Fe2ScIn3S8 (R-3m), +0.75% biaxial strain in the (0001) plane; SevenNet-l3i5 (machine-learned potential); volume per atom 21.6 Å³/atom
InGaO3 (R-3), -0.5% biaxial strain in the (0001) plane; r2SCAN; ε_⊥ (normal to the (0001) plane) 0.447 %
GaAlPAs (R3m), +1% biaxial strain in the (11-20) plane; PBEsol; theoretical bandgap 1.11 eV
ZrGeSi2O8 (P1); PBEsol; formation energy -2.64 eV per atom
Ti2GeO6 (C2); PBE; ⟨d_NN⟩ (Ti site, 4-fold coordination) 1.821 Å
Li2NbBiO6 (R-3); PBEsol (remark: doubtful: it includes the strain energy of another functional's geometry); formation energy -1.96 eV per atom
Ba2SrTi3O9 (Cmmm), at 5 GPa; PBE; volume per atom 12.5 Å³/atom
Li3Ag (Fm-3m); PBEsol (remark: without LO-TO splitting); top zone-centre optical mode 362 cm^-1
Bi3SbTe6 (R-3m); GFN1-xTB (tight binding); volume per atom 30.1 Å³/atom
LiCaCrF6 (P-31c), spins alternating (0001) planes; PBEsol; magnetic moment per atom 0.00 μ_B/atom
Ga5Al3N8 (Cm), -2.4% biaxial strain in the (001) plane; PBE; electron effective mass 0.23 m_0
Mg4Bi2Se (P4/mmm); LDA; formation energy -0.26 eV per atom
Pb5SiC2 (P3m1), -1.5% biaxial strain in the (0001) plane; PBEsol; a-axis lattice constant 3.277 Å; c lattice constant 19.16 Å; calculated density 10.14 g/cm^3; average nearest-neighbour interatomic distance 2.477 Å; shortest C nearest-neighbour distance 1.425 Å; longest C bond length in the first coordination shell 1.425 Å
LaGe2TaO8 (I-4m2); SevenNet-l3i5 (machine-learned potential); volume per atom 13.0 Å³/atom
Fe3IrPtNi (P4mm); LDA (remark: not the ground state); DOS near E_F (about ±0.2 eV) 1.226 states/eV per atom; spin polarization P close to the Fermi level -42.44 %; largest single-site spin moment (m_max) 2.880 μB
HfZr4O10 (I4/m); PBEsol; formation energy -3.54 eV per atom
Ba3CaAs2O (P4/mmm), on the lattice of Ba3CaP2O; PBEsol; DOS near E_F (about ±0.2 eV) 0.232 states/eV per atom
HFeO2 (P-1), at 6 GPa; PBEsol; a-axis lattice constant 4.748 Å; b 4.830 Å; c lattice constant 6.057 Å; calculated density 4.480 g/cm^3; average nearest-neighbour interatomic distance 1.546 Å; vs measured: HFeO2 (goethite, Pnma) at ambient pressure: density = 4.37 g/cm³
HfSn3O8 (Pmmm); PET-OMAD-S (machine-learned potential); volume per atom 10.9 Å³/atom
MnCoPdNi (Pmm2), +1% biaxial strain in the (010) plane; PBEsol; volume per atom 12.3 Å³/atom
Y2InAlN4 (P3m1); LDA; volume per atom 15.1 Å³/atom
B2 NiAl (Pm-3m); LDA; DOS near E_F (about ±0.2 eV) 0.394 states/eV per atom; mean Fermi speed 7.305 10⁵ m/s; G_VRH 83.33 GPa; Young's modulus (Voigt–Reuss–Hill average) 217.5 GPa; c11 240.8 GPa; c12 158.7 GPa; vs measured: shear modulus = 71.5 GPa (polycrystal, 295 K), Young's modulus = 193 GPa (polycrystal, 295 K), C11 = 199 GPa, C12 = 135.4 GPa (single crystal)
GeGa3SbS7 (P3m1); rVV10; volume per atom 20.8 Å³/atom
CdPb2SeTe2 (P3m1); PBEsol; theoretical direct band gap 1.296 eV